r2SCAN+rVV10 predicts that the (010) surface of ZrRhCu2 (space group Pmmn) has a workfunction of 4.5 eV. r2SCANh, of the electrons alone, at long wavelengths gives Dy(OH)2Br (space group P2_1/m) a birefringence of 0.080 and a refractive index n of 1.867. r2SCAN predicts that Y3MgIn2 (space group Cmmm) has an atomic volume of 27 Å³/atom. r2SCAN+rVV10 gives the (210) surface of Cu3GaTe4 (space group Pmn21) a γ_surf of 0.5 J/m2. r2SCAN+U+rVV10 gives Ni2GeO4 (space group Fd-3m) (remark: without scattering by spins) a κph,a (300 K, r2SCAN+U BTE) of 39.80 W/(m K), a lattice thermal conductivity along the b axis at 300 K (BTE, r2SCAN+U) of 39.80 W/(m K), a r²SCAN+U Boltzmann transport lattice thermal conductivity κ_lat along [001] at 300 K of 39.80 W/(m K), an average κL at 300 K without isotope scattering (r2SCAN+U, phonon BTE) of 41.28 W/(m K) and a maximum directional κL at 300 K from the r2SCAN+U phonon Boltzmann transport equation of 39.80 W/(m K). r2SCANh predicts that calciotantite (CaTa4O11) has an electronic dielectric constant of 4.47, a lowest optical phonon frequency ω_opt(Γ) of 64 cm⁻¹ and a highest zone-centre phonon wavenumber with the longitudinal-optical (LO) correction of 922 cm⁻¹. r2SCAN predicts that YNi2Ge3 (space group I4/mmm) has a net magnetization of 0.0 μB per atom. r2SCAN gives FeNbO4 (space group C2/m) a net magnetization of 0.0 μB per atom. Boltzmann equation in r2SCAN+U, with Mn's mass set to 20 gives Ca5MnO6 (space group C2/m) (temperature: 300, grain: 20, mass of: Mn, mass: 20.0) (remark: without scattering by spins) a b-axis κL at 300 K (r2SCAN+U, phonon BTE, one element's mass altered) of 8.86 W/(m K), a κL along c at 300 K (r2SCAN+U BTE, modified mass for one element) of 7.13 W/(m K) and an average lattice thermal conductivity for a grain size of 20 nm at 300 K (BTE, r2SCAN+U, atomic mass of one element changed) of 4.01 W/(m K). HSE06 predicts that spinel MgSc2Te4 has a calculated VBM–CBM gap of 1.2 eV. r2SCAN+U gives ScV2O6 (space group P1) (temperature: 300) (remark: without scattering by spins) a maximum directional κL at 300 K from the r2SCAN+U phonon Boltzmann transport equation of 4.83 W/(m K), an average κL at 300 K without isotope scattering (r2SCAN+U, phonon BTE) of 4.12 W/(m K), a κph,a (300 K, r2SCAN+U BTE) of 4.02 W/(m K), a lattice thermal conductivity along the b axis at 300 K (BTE, r2SCAN+U) of 3.71 W/(m K) and a r²SCAN+U Boltzmann transport lattice thermal conductivity κ_lat along [001] at 300 K of 4.57 W/(m K). r2SCAN, for the best-conducting or the mean polarisation gives Pr5Bi4Te (space group R-3m) (remark: above a zero of ε1 at 0.71 eV that is too damped to count) a lowest plasmon energy ħω_p (highest-conductivity or averaged polarization) of 12.72 eV. r2SCAN gives Ba2Zr3S8 (space group C2/m) an E_form of -2.0 eV per atom. r2SCAN predicts that NdRe2Fe10 (space group Immm) has an atomic volume of 14 Å³/atom. r2SCAN gives SrAl4O7 (space group C2/c) a ρ_calc of 3.25 g cm⁻³, an energy relative to the most stable decomposition products of 13 meV per atom and an E_coh of 6.32 eV per atom. When SrAl4O7 (β, orthorhombic, Cmme) is measured, the density is 4.84 g/cm³ (single crystal, X-ray density, phase prepared at high pressure). phonons alone in r2SCAN, at 300 K gives Zr5N6 (space group C2/m) an electron λ_mfp (300 K, r2SCAN, any SOC correction applied) of 3.9 nm and an intrinsic (phonon-limited) resistivity ρe-ph at T = 300 K (r²SCAN plus SOC correction, if any) of 42.55 μΩ·cm. r2SCAN+U gives Cr4SnS8 (space group F-43m) a calculated VBM–CBM gap of 0.0 eV. MPB, on r2SCAN+rVV10 with the gap of HSE06 gives MgGa2SiN4 (space group I-42m) a minimum waveguide pitch (two guides, λ = 1310 nm) of 1900 nm. r2SCAN with the coupling to phonons predicts that Sc4Se3S (space group Cmmm) has a r2SCAN electronic specific heat coefficient γ, including any spin-orbit correction of 14.67 mJ/(mol K²). r2SCAN gives KBaLaWO6 (space group F-43m) an atomic volume of 16 Å³/atom. r2SCAN gives MnFe6Co2 (space group C2/m) a net magnetization of 2.6 μB per atom. r2SCAN+rVV10 gives the (20-1) surface of SbB3O6 (space group C2) (remark: may be polar) a γ_surf of 1.1 J/m2. HSE06 gives BaSrTa2O7 (space group Immm) an atomic volume of 14 Å³/atom. Experimentally, it has a volume of 14.35 Å³/atom (diffraction). r2SCAN+rVV10 predicts that ZnAlBS4 (space group I-4) has an elastic shear modulus of 36 GPa and a Young's modulus of 93 GPa. r2SCAN gives Y5As4S (space group Immm) a net magnetization of 0.0 μB per atom. HSE06 predicts that Ag2ZnSiS4 (space group I-42m) has a calculated VBM–CBM gap of 2.4 eV. In the lab, Ag2ZnSiS4 (Pc) shows an optical gap of 3.28 eV (at an unstated temperature, by diffuse reflectance spectroscopy). r2SCAN+rVV10 gives (NO2)TaF6 (space group Cmmm) a ρ_calc of 4.35 g cm⁻³, an energy relative to the most stable decomposition products of -76 meV per atom and an E_coh of 4.80 eV per atom. r2SCAN0 predicts that orthorhombic perovskite BaPbO3 has a net magnetization of 0.0 μB per atom. Ziman's formula (on r2SCAN's electron-phonon coupling, with PBEsol's spin-orbit correction) gives HfCuCd2 (space group I4/mmm) a phonon-limited TCR at 300 K of 0.346 % per K. r2SCAN+rVV10 predicts that Ba3Ge2Sb4 (space group P2_1/c) has a ρ_calc of 5.29 g cm⁻³, an energy relative to the most stable decomposition products of 60 meV per atom and an E_coh of 3.69 eV per atom. r2SCAN gives Cs4RuO5 (space group C2) an elastic shear modulus of 11 GPa and a Young's modulus of 29 GPa. HSE06 gives chalcopyrite MgSiAs2 a calculated VBM–CBM gap of 1.8 eV. Experimentally, MgSiAs2 (I-42d) has an optical gap of 1.83 eV (at an unstated temperature).